Simulation summary

formula & space group & case & functional & remark & result & observed \\
\hline
Cu3Au-type ZrIr3 & - & - & MACE-MPA-0 (machine-learned potential) & - & lowest zone-center optical phonon frequency (negative if imaginary) 99.81 cm-1 & - \\
intermetallic Ti4Co7Al6 & Im-3m, #229 & - & MACE-MPA-0 (machine-learned potential) & - & aggregate compressional wave velocity V_P 6.448 km/s; isotropic aggregate V_S 3.171 km/s; Debye temperature from elastic wave velocities 445.7 K & - \\
hcp Li & - & +1% uniaxial strain along [11-20] & optB88-vdW & - & lowest zone-center optical phonon frequency (negative if imaginary) 130.2 cm-1 & - \\
ordered W0.25Mo0.75S2 & Cm, #8 & - & vdW-DF-C09 & - & theoretical minimum direct band gap 1.480 eV & - \\
InFeO3 & R32 & - & SevenNet-0 (machine-learned potential) & without LO-TO splitting & highest optical phonon frequency at Γ 581 cm-1 & - \\
intermetallic Ti2Al3 & R-3m, #166 & - & DFT-PBE & doubtful: it includes the strain energy of another functional's geometry & E_f -0.17 eV/atom & - \\
intermetallic AlAu & R-3m, #166 & - & MS2 & doubtful & mean magnitude of the group velocity on the Fermi surface 11.23 10⁵ m/s & - \\
ZrPtS2Se2 & - & sheet, +1.5% uniaxial strain in its plane, at right angles to a shortest lattice vector & HSE06@PBE & doubtful & valence band maximum below the vacuum level 5.85 eV & - \\
ScInN2 & C2/m & - & DFT-PBE & - & V/N 12.3 Å3/atom & - \\
LaScAl2O6 & P-3m1 & -0.5% biaxial strain in the (10-10) plane & DFT-PBE & - & cell length c 11.48 Å; mass density 4.594 g/cm3; avg. NN distance r_NN 1.941 Å; shortest La–X distance (X in the first shell) 2.356 Å; distance from La to its farthest first-shell neighbor 2.357 Å; strain along the (10-10) plane normal 0.637 % & - \\
NbWMo2S8 & Pmm2 & -2% biaxial strain in the (010) plane & optB88-vdW & - & density of states within about 0.4 eV of the Fermi energy 0.235 states/eV per atom & - \\
bismuth bromide (BiBr3) & P6_3/m, #176 & - & HSE06@PBE & - & theoretical VBM–CBM gap 3.48 eV & - \\
barium strontium titanium oxide (BaSrTi2O6) & I4mm, #107 & - & SevenNet-0 (machine-learned potential) & - & V/N 13.0 Å3/atom & - \\
InBAsSb & R3m, #160 & - & DFT-PBEsol & - & E_f 0.14 eV/atom & - \\
AlBN2 & P3m1 & -3% biaxial strain in the (0001) plane & GLLB-SC & - & hole effective mass (harmonic mean over directions) 1.069 mₑ & - \\
cubic SrTiO3 & Pm-3m, #221 & +1.6% uniaxial strain along [111], other dimensions held & DFT-PBEsol & without LO-TO splitting & highest optical phonon frequency at Γ 525 cm-1 & unstrained SrTiO3 (cubic perovskite, Pm-3m): highest zone-centre phonon = 544 cm⁻¹ (single crystal, 300 K, infrared ellipsometry) \\
NaVOH3 & P-1, #2 & on the lattice of NaNbOH3 & WC & - & theoretical VBM–CBM gap 0.00 eV & - \\
gold sulfide (Au8S) & Immm, #71 & started as Imm2 & PET-OMAD-S (machine-learned potential) & - & V/N 18.2 Å3/atom & - \\
V4AlC3 MAX phase & - & - & CHGNet 0.3.0 (machine-learned potential) & - & V/N 10.6 Å3/atom & - \\
scandium tantalum gallium arsenide (ScTaGa2As2) & F222, #22 & +1.5% biaxial strain in the (100) plane, other dimensions held & DFT-PBEsol & - & avg. NN distance r_NN 2.700 Å; shortest Ta–X distance (X in the first shell) 2.729 Å; distance from Ta to its farthest first-shell neighbor 2.964 Å & - \\
ordered Hf0.5Ti0.5Si & Pmc2_1, #26 & - & DFT-PBEsol & - & V/N 15.8 Å3/atom & - \\
Mo2S3Se & P3m1 & - & revTPSS & doubtful: it includes the strain energy of another functional's geometry & E_f -0.84 eV/atom & - \\
TaC & P63mc & on the lattice of TaN & LAK & - & density of states within about 0.2 eV of the Fermi energy 0.683 states/eV per atom; mean magnitude of the group velocity on the Fermi surface 4.095 10⁵ m/s & - \\
CuPt-ordered In2AsSb & R3m & - & DFT-PBEsol & - & V/N 31.3 Å3/atom & - \\
Cu3Ti-type Cu3Sn & - & - & DFT (LDA) & - & density of states within about 0.2 eV of the Fermi energy 0.257 states/eV per atom & - \\
TiO2-II & - & - & DFT-PBE & - & V/N 10.5 Å3/atom & TiO2 (P42/mnm): volume = 10.40 Å³/atom (diffraction) \\
intermetallic Co2PtNi & P4/mmm, #123 & - & DFT-r2SCAN & - & theoretical VBM–CBM gap 0.00 eV & - \\
magnesium tin oxide (MgSnO3) & C2/m, #12 & - & DFT-PBE & - & ⟨d⟩ from the Mg site to its 4 NNs 1.985 Å & - \\
α-SnSe & Pnma & -2.4% biaxial strain in the (100) plane & DFT (LDA) & doubtful & theoretical VBM–CBM gap 0.00 eV & unstrained SnSe (orthorhombic GeS type, Pnma): band gap = 0.9 eV \\
indium gallium aluminum arsenide (InGaAlAs3) & Imm2, #44 & - & DFT-PBE & - & E_f -0.34 eV/atom & - \\
cubic Laves phase ZrMn2 & - & spins ferromagnetic & DFT (LDA) & - & magnetic moment 0.44 Bohr magnetons per atom & - \\
Ti2PbC MAX phase & - & - & DFT-PBEsol & - & cell parameter a 3.186 Å; cell length c 13.82 Å; mass density 8.611 g/cm3; avg. NN distance r_NN 2.350 Å; shortest Pb–X distance (X in the first shell) 3.005 Å; distance from Pb to its farthest first-shell neighbor 3.186 Å & a = 3.201, c = 13.78 Å (powder), density = 8.55 g/cm³ (theoretical density from lattice parameters) \\